Cu2InAlO4 (P2/m) (-1% biaxial strain in the (100) plane) was studied in DFT (PBEsol), where its mean atomic volume equals 11.6 Å^3/atom. Within r²SCAN+SOC, Rh7Tl (Fm-3m) is found to have a mean atomic volume of 14.6 Å^3/atom. Within DFT (PBEsol), Al3AsInP2Sb (Cm, #8) (ε_biax = -2% in the (100) plane) is found to have a mean atomic volume of 23.5 Å^3/atom. CdMgS2 (P3m1, #156) (ε_biax = +2% in the (10-10) plane) was studied in DFT (PBEsol), where its mean atomic volume equals 24.1 Å^3/atom. CeFeGe2 (Cmcm, #63) was studied in HISS, where its mean atomic volume equals 17.4 Å^3/atom. Within DFT (r2SCAN), Ag5Eu4Sr (P4/mmm, #123) is found to have a mean atomic volume of 27.6 Å^3/atom. Mo4Nb5W (P4/mmm, #123) was studied in vdW-DF, where its mean atomic volume equals 17.4 Å^3/atom. Within DFT (PBEsol), Ge3PbSi4Y6 (P1, #1) is found to have a mean atomic volume of 21.4 Å^3/atom. Within DFT (PBEsol), Bi4Pt4Ti3 (I-42m, #121) (ε_biax = -1% in the (100) plane) is found to have a mean atomic volume of 22.3 Å^3/atom. Within DFT (r2SCAN), Ag6BrO5P (F-43m, #216) is found to have a mean atomic volume of 16.4 Å^3/atom. Within DFT (PBEsol), SbF3 (P63/mmc) is found to have a mean atomic volume of 12.0 Å^3/atom. When SbF3 (Ama2) is measured, the volume is 16.76 Å³/atom (diffraction). Hf4C2AsS (P-6m2) (+1% uniaxial strain along [0001]) was studied in PET-OMat-S (machine-learned potential), where its mean atomic volume equals 15.5 Å^3/atom. F5GaSn (C2/c, #15) was studied in DFT (PBEsol), where its mean atomic volume equals 14.8 Å^3/atom. Within PET-OMAD-S (machine-learned potential), AgCuGeHgTe4 (I-4, #82) is found to have a mean atomic volume of 29.7 Å^3/atom. CaInZn (C2/m, #12) was studied in DFT (r2SCAN), where its mean atomic volume equals 23.8 Å^3/atom. Within AM05, L12 Pt3Sn (Pm-3m, #221) (-1% strain applied along the [111] axis) is found to have a mean atomic volume of 15.9 Å^3/atom. Experimentally, unstrained Pt3Sn (Pm-3m) has a volume of 16.00 Å³/atom (diffraction).